crystal & symmetry & functional & remark & result & experiment \\
\hline
PtZrSi & No. 216 & PBE & doubtful: it includes the strain energy of another functional's geometry & ΔEf -1.02 eV atom⁻¹ & - \\
tetragonal germanium disulphide & No. 122 & SevenNet-l3i5 (machine-learned potential) & without LO-TO splitting & top zone-centre optical mode 370 cm⁻¹ & - \\
ZrSi4GeN8 & No. 82 & GFN1-xTB (tight binding) & - & volume per atom 11.2 Å3/atom & - \\
GeS (germanium(II) sulfide) & No. 160 & vdW-DF-C09 & - & computed smallest valence-to-conduction band gap at the same k-point 0.300 eV & GeS (Pnma): smallest direct gap 1.59 eV (single crystal, 295 K, photoreflectance) \\